crystal & space group & case & observed & functional & remark & result \\
\hline
barium hydride chloride & P6$_{3}$/mmc, hexagonal & - & BaHCl (PbFCl type, P4/nmm): density = 4.15 g/cm³ & DFT (PBEsol) & - & density 4.337 g/cm³; mean distance to the nearest neighbour 2.767 Å; lattice constant a 4.397 Å; mean distance from the Ba site to its 3 nearest neighbours 2.539 Å \\
Ru$_{3}$Co$_{2}$ & P$\bar{3}$m1, trigonal & - & - & DFT (PBE) & - & density 10.15 g/cm³; mean distance to the nearest neighbour 2.411 Å; lattice constant a 3.976 Å; lattice constant c 5.030 Å; mean distance from the Co site to its 11 nearest neighbours 2.543 Å \\
SiSn & P63mc & - & - & DFT (PBE) & - & density 4.371 g/cm³; mean distance to the nearest neighbour 2.622 Å; lattice constant a 4.275 Å; lattice constant c 7.046 Å; mean distance from the Sn site to its 4 nearest neighbours 2.626 Å \\
L12 PdNi3 & Pm-3m & - & - & DFT (PBEsol) & doubtful & density 10.17 g/cm³ \\
α-aluminium trifluoride & R$\bar{3}$c, rhombohedral & - & density = 3.1 g/cm³ (trigonal), a = 4.931, c = 12.446 Å (powder X-ray diffraction) & r2SCAN meta-GGA & - & density 3.260 g/cm³; mean distance to the nearest neighbour 1.801 Å; lattice constant a 4.873 Å; lattice constant c 12.48 Å; mean distance from the Al site to its 6 nearest neighbours 1.801 Å \\
Bi$_{3}$TaO$_{7}$ & P$\bar{1}$, triclinic & - & Bi3TaO7 (phase not stated): density = 9.327 g/cm³ (from XRD lattice parameters) & DFT (PBE) & - & density 9.048 g/cm³; mean distance to the nearest neighbour 2.088 Å; lattice constant a 6.724 Å; lattice constant b 7.010 Å; lattice constant c 7.693 Å; mean distance from the Ta site to its 6 nearest neighbours 2.009 Å \\
CGeSi$_{14}$ & P$\bar{4}$2m, tetragonal & - & - & DFT (PBE) & - & density 2.600 g/cm³; mean distance to the nearest neighbour 2.239 Å; lattice constant a 5.350 Å; lattice constant c 10.66 Å; mean distance from the C site to its 4 nearest neighbours 2.008 Å \\
TaZrC & P3m1, trigonal & - & - & r2SCAN meta-GGA & - & density 10.26 g/cm³; mean distance to the nearest neighbour 2.234 Å; lattice constant a 3.202 Å; lattice constant c 5.179 Å; mean distance from the Zr site to its 3 nearest neighbours 2.314 Å \\
ScBSb2 & Pmma & - & - & rev-vdW-DF2 & - & density 5.700 g/cm³; mean distance to the nearest neighbour 2.416 Å; lattice constant a 5.421 Å; lattice constant b 3.670 Å; lattice constant c 8.766 Å; mean distance from the Sc site to its 3 nearest neighbours 2.933 Å \\
NaCu$_{4}$Se$_{3}$ & P4/mmm, tetragonal & - & - & r2SCAN meta-GGA & - & density 5.842 g/cm³; mean distance to the nearest neighbour 2.539 Å; lattice constant a 3.880 Å; mean distance from the Na site to its 8 nearest neighbours 3.265 Å \\
InGaAl2Sb4 & Pmm2 & - & - & DFT (PBEsol) & - & density 4.979 g/cm³; mean distance to the nearest neighbour 2.673 Å; lattice constant a 4.410 Å; lattice constant b 8.836 Å; lattice constant c 6.210 Å; mean distance from the Sb site to its 4 nearest neighbours 2.700 Å \\
Ti$_{4}$Si$_{3}$Ge & Pmmm, orthorhombic & - & - & DFT (PBE) & - & density 4.819 g/cm³; mean distance to the nearest neighbour 2.628 Å \\
rock-salt lead monosulfide & - & +2% strain applied along the [110] axis & unstrained PbS (rock salt, Fm-3m): density = 7.6 g/cm³ (300 K) & DFT (PBEsol) & - & density 7.677 g/cm³; mean distance to the nearest neighbour 2.948 Å; shortest distance from Pb to its first shell of neighbours 2.948 Å; longest distance from Pb to its first shell of neighbours 2.963 Å; mean transverse strain -0.632 % \\
4H-cadmium diiodide & - & - & density = 5.67 g/cm³, a = 4.24, c = 13.67 Å (Cd(OH)Cl type (C27)) & rVV10 & - & density 5.547 g/cm³; mean distance to the nearest neighbour 3.043 Å; lattice constant a 4.311 Å; lattice constant c 13.62 Å; shortest distance from Cd to another atom 3.042 Å \\
Ag2Cl & P-3m1 & - & - & DFT-LDA & - & density 7.954 g/cm³; mean distance to the nearest neighbour 2.687 Å; lattice constant a 3.193 Å; lattice constant c 5.939 Å; mean distance from the Cl site to its 6 nearest neighbours 2.687 Å \\
CuCr$_{4}$VS$_{8}$ & F$\bar{4}$3m, cubic & (001) biaxial strain, ε = +3% & - & DFT (PBE) & not the ground state & density 3.784 g/cm³; mean distance to the nearest neighbour 2.347 Å; shortest distance from Cr to its first shell of neighbours 2.367 Å; longest distance from Cr to its first shell of neighbours 2.486 Å; strain normal to the (001) plane -3.112 % \\